Formula & Space group & Case & Functional & Remark & Result & measured \\
\hline
Bi4Se3Te3 & - & sheet & HSE06 hybrid DFT & - & calculated band gap 1.3 eV & - \\
PbSbAsO6 & P-31c & -2.4% biaxial strain in the (0001) plane & DFT (PBEsol) & - & strain normal to the (0001) plane 2.570 % & - \\
AsTe & P6$_3$/mmc & starting from the wurtzite structure & PET-OMAD-S (machine-learned potential) & - & volume 31 Å³/atom & - \\
SnSb$_2$Se$_2$Te$_2$ & R$\bar{3}$m & biaxially strained by -0.8% in the (0001) plane & r2SCAN meta-GGA & - & strain normal to the (0001) plane 1.012 % & - \\
RbO (rubidium oxide) & Immm & - & HSE06@PBE & - & calculated smallest direct gap 3.496 eV & - \\
Ga$_2$AlP$_3$ (gallium aluminum phosphide) & Cc & - & DFT (PBEsol) & - & mean distance from the Ga site to its 4 nearest neighbours 2.357 Å & - \\
SnWO$_5$ (tin tungsten oxide) & Pm & - & DFT (PBE) & - & shortest distance from O to its first shell of neighbours 1.795 Å; longest distance from O to its first shell of neighbours 2.193 Å & - \\
K$_2$InBO$_4$ & F$\bar{4}$3m & - & HSE06@PBE & - & calculated band gap 3.8 eV & - \\
ordered Sn$_{0.2}$Si$_{0.8}$ & R3m & - & DFT (PBEsol) & - & lowest optical phonon at the zone centre (negative if imaginary) 44.97 cm⁻¹ & - \\
SbAlNP & P3m1 & - & PET-OMAD-S (machine-learned potential) & without LO-TO splitting & highest zone-center phonon 583 cm-1 & - \\
BaSrZr$_2$O$_6$ (barium strontium zirconium oxide) & Pmm2 & +1.5% (001) biaxial strain, out-of-plane dimension fixed & rigid-ion Morse (force field) & doubtful & energy relative to the unstrained cell 8.927 meV/atom; mean in-plane stress, positive in tension 6.240 GPa & - \\
ordered SnS$_{0.25}$Se$_{0.75}$ & P4/mmm & constrained to the Ge$_4$SSe$_3$ lattice & HSE06 hybrid DFT & - & calculated band gap 0.0 eV & unstrained SnS0.25Se0.75 (alloy, Pnma): band gap = 0.94 eV (300 K) \\
GaB$_3$N$_2$As$_2$ & R3m & - & PET-OMat-S (machine-learned potential) & - & volume 11 Å³/atom & - \\
MgZnW$_2$O$_8$ (magnesium zinc tungsten oxide) & P2 & - & PBE0@PBE & - & calculated smallest direct gap 5.599 eV & - \\
PbCl2 & Fm-3m & - & r2SCAN meta-GGA & - & volume 28 Å³/atom & PbCl2 (Pnma): volume = 25.91 Å³/atom (diffraction) \\
MnS (manganese sulfide) & R$\bar{3}$m & - & DFT (PBEsol) & - & hole mass (harmonic mean over directions) 0.221 m_e; largest spin moment on one atom 4.038 μB & MnS (α, Fm-3m): ordered moment = 5 μB (for Mn, low temperature, neutron diffraction) \\
InGa$_2$Al$_2$As$_5$ (indium gallium aluminum arsenide) & Cm & biaxially strained by -1% in the (001) plane & r2SCAN meta-GGA & - & calculated band gap 1.3 eV & - \\
NbC (niobium carbide) & Fm$\bar{3}$m & constrained to the ZrC lattice & r2SCAN meta-GGA & - & density of states at the Fermi level 0.436 states/eV per atom; mean Fermi velocity 7.262 10⁵ m/s & - \\
tetragonal BiOI & - & +1.6% (001) biaxial strain, out-of-plane dimension fixed & PBE+D3(BJ) & - & mean distance to the nearest neighbour 2.712 Å; shortest distance from I to its first shell of neighbours 3.398 Å; longest distance from I to its first shell of neighbours 4.246 Å & - \\
Al$_2$ScInN$_4$ (aluminum scandium indium nitride) & R3m & - & PET-OMAD-S (machine-learned potential) & - & volume 10 Å³/atom & - \\
zinc blende Si$_{0.5}$Ge$_{0.5}$ & F$\bar{4}$3m & sheared by +2.25% between the [110] and [001] axes & revPBE & - & energy relative to the unstrained cell 2.350 meV/atom; shear stress 1.505 GPa & - \\
Rb2Pd3Se4 & Fddd & - & HSE06 hybrid DFT & - & calculated band gap 1.7 eV & - \\
FeZnPBr & Pm & - & DFT (PBE) & - & shortest distance from P to its first shell of neighbours 2.297 Å; longest distance from P to its first shell of neighbours 2.514 Å & - \\
hexagonal close-packed Ru & - & P = 2 GPa & DFT (PBEsol) & - & volume 13 Å³/atom & Ru (P63/mmc) at ambient pressure: volume = 13.55 Å³/atom (diffraction) \\